Calculated properties

HSE06+D3(BJ) predicts that Bi3 S3 Sb1 Te3 [Pm, #6] (-1.6% [010] uniaxial strain) has a theoretical minimum direct band gap of 0.865 eV.
PET-MAD-S 1.6 (machine-learned potential) predicts that hafnium(IV) silicate (HfSiO<sub>4</sub>) [I4<sub>1</sub>/amd, #141] (-3% [110] uniaxial strain) has a κ<sub>l</sub>,avg (300 K) of 21.29 W/(m·K), a κ<sub>ph</sub>(300 K) perpendicular to the c axis of 19.86 W/(m·K), a c-axis lattice thermal conductivity at 300 K of 24.15 W/(m·K) and a κ<sub>l</sub>,avg (300 K, no isotope scattering) of 21.47 W/(m·K). When unstrained HfSiO4 (I41/amd) is measured, the thermal conductivity is 13.3 W/(m K) (polycrystal, 97.6% dense, 303 K, laser flash and hot disk) and the thermal conductivity is 11 W/(m K) (polycrystal, 295 K).
MS2 predicts that Be1 Cd3 Se2 Te2 [Cmm2, #35] (remark: doubtful) has an orientationally averaged effective hole mass (harmonic average) of 0.573 mₑ.
optB88-vdW predicts that C4 Ca3 Mn1 [C2/m, #12] has a DOS within ~0.2 eV of E<sub>F</sub> of 0.425 states/eV per atom, a spin polarisation in the vicinity of the Fermi level of -45.36 % and a maximum local spin moment of 2.341 Bohr magnetons.
DFT-r2SCAN predicts that InAl2BN4 [P-42m] (+2% biaxial strain in the (001) plane) has a strain perpendicular to the (001) plane of -2.034 %.
DFT-HSE06 predicts that rhombohedral CsGeCl3 [R3m] has a theoretical minimum direct band gap of 3.076 eV.
DFT-PBEsol predicts that ordered AlP<sub>0.8</sub>As<sub>0.2</sub> [I-4, #82] has an E<sub>f</sub> of -0.55 eV atom⁻¹.
DFT-PBEsol gives Ni1 Pt1 Ti1 Zn1 [I-4m2, #119] (-0.75% [100] uniaxial strain) a frequency of the lowest Γ-point optical mode (negative values denote imaginary frequencies) of 142.9 1/cm.
PBEsol0 predicts that Pt3 Si3 Ti2 Zr1 [P3m1, #156] ((0001) in-plane biaxial strain of -1%) has a theoretical E<sub>g</sub> of 2.41 eV.
r²SCAN+SOC gives Zr2FePd [P4/mmm] a magnetization M of 0.23 μB per atom.
DFT-r2SCAN predicts that Ir1 Pd7 [Fm-3m, #225] has a theoretical E<sub>g</sub> of 0.00 eV.
rigid-ion Morse (force field) gives Ge1 O8 Zr3 [P-43m, #215] an incompressibility of 256 GPa.
DFT-HSE06 predicts that AuInS2 [R-3m] (+1% uniaxial strain along [0001]) has a theoretical E<sub>g</sub> of 1.76 eV.
revTPSS predicts that Br1 Hg1 I3 Ti2 [Cm, #8] (remark: doubtful: it includes the strain energy of another functional's geometry) has a ΔH<sub>mix</sub> relative to Ti<sub>2</sub>HgBr<sub>4</sub> (C2/m) and Ti<sub>2</sub>HgI<sub>4</sub> (C2/m) of 11.97 meV per atom.
SOGGA11 predicts that Ca5 F4 N4 Sr3 [Cm, #8] (remark: doubtful) has an orientationally averaged effective hole mass (harmonic average) of 2.604 mₑ.
DFT-PBEsol predicts that YZn3Ga4 [P4/mmm] (remark: without LO-TO splitting) has a maximum zone-center phonon frequency (no LO-TO splitting) of 270 1/cm.